| formula | symmetry | system | theory | remark | volume per atom [A^3/atom] | measured |
|---|---|---|---|---|---|---|
| TaAg | P4/nmm | - | PBEsol | - | 17.3 | - |
| Mg2Cd3S2Te3 | R3m | - | MACE-MPA-0 (machine-learned potential) | - | 31.4 | - |
| Ba4SbTe2I | Cmme | - | r2SCAN | - | 44.6 | - |
| rhombohedral perovskite lanthanum aluminate | - | -1% equibiaxial strain in (10-10) | PBEsol | - | 10.7 | unstrained LaAlO3 (R-3c): volume 11.05 Å³/atom (diffraction) |
| Mn3Co4Pt3 | P3m1 | - | PBEsol | doubtful: the run may have ended in a false, metastable or unconverged electronic or spin state | 12.0 | - |
| TaCoAg | Cmcm | -1.6% uniaxial strain along [010] | PET-MAD-S 1.6 (machine-learned potential) | - | 14.9 | - |
| Sc4Pd2AgIn | R-3m | +0.5% biaxial strain in the (11-20) plane | PBEsol | - | 19.1 | - |
| C7H11NO5 | P-1 | - | r2SCAN+D3(BJ) | - | 8.6 | volume 9.05 Å³/atom (295 K, diffraction) |
| PtCu | P2_13 | - | r2SCAN+rVV10 | - | 13.6 | - |
| Ba3SnO4 | Amm2 | - | PBEsol | - | 19.6 | - |
| PbO2 | Pnma | -1.5% biaxial strain in the (010) plane | PBEsol | - | 13.2 | unstrained PbO2 (P42/mnm): volume 13.88 Å³/atom (diffraction) |
| ordered Al0.25In0.5Ga0.25P0.75Sb0.25 | Pm | - | HSE06 | - | 25.1 | - |
| ordered Mg0.25Hg0.25Zn0.5Te | Amm2 | -1% equibiaxial strain in (010) | CHGNet 0.3.0+D3(BJ) (machine-learned potential) | - | 30.8 | - |
| ordered In0.8Ga0.2P0.2Sb0.8 | R3m | - | vdW-DF-cx | - | 32.7 | - |
| Zr2Te | Cmcm | +3% equibiaxial strain in (010) | MACE-MPA-0 (machine-learned potential) | - | 22.7 | - |
| indium bismuthide (InBi) | P-6m2 | uniaxial strain ε = -1% along [0001] | r2SCAN+D3(BJ) | - | 28.9 | unstrained InBi (P4/nmm): volume 29.88 Å³/atom (diffraction) |
| CsIH6 | R-3m | - | PBEsol | - | 18.1 | - |
| Y5Ge2O12 | C2/m | - | PBEsol | - | 12.5 | - |
| Pd3Cu2 | R-3m | - | r2SCAN | - | 13.7 | - |
| thortveitite (scandium disilicate) | C2/m | - | MACE-MPA-0 (machine-learned potential) | - | 11.9 | volume 11.47 Å³/atom (diffraction) |
| Ti3C2N | Immm | at a pressure of 3 GPa | r2SCAN | - | 9.8 | - |
| PbGe2Cl6 | C2/m | uniaxial strain ε = -3% along [100] | rev-vdW-DF2 | - | 32.1 | - |
| ordered Hf2Te0.5S0.5 | Pmma | - | r2SCAN | - | 21.5 | - |
| Al2Te3 | I41md | - | vdW-DF2 | - | 38.8 | - |
| RuRhCo2Al4 | I4/mmm | - | HSE06 | - | 12.2 | - |
| HfTiSi2O8 | I-4m2 | - | PBEsol | - | 10.2 | - |
| NaYCo4O8 | F-43m | - | PBEsol | - | 10.3 | - |
| TiMo3 | R-3m | -3% equibiaxial strain in (11-20) | SevenNet-0 (machine-learned potential) | - | 15.8 | - |
| Ti2Pd2GaSb | Ama2 | - | PBEsol | - | 18.2 | - |
| Pt6Ag2Zn | Fmmm | - | HSE06 | - | 15.4 | - |
| Ca3YTe4 | Cmmm | - | PET-OMAD-S (machine-learned potential) | - | 30.1 | - |
| manganese ditelluride (MnTe2) | P-3m1 | - | LDA | - | 23.6 | MnTe2 (Pa-3): volume 27.89 Å³/atom (diffraction) |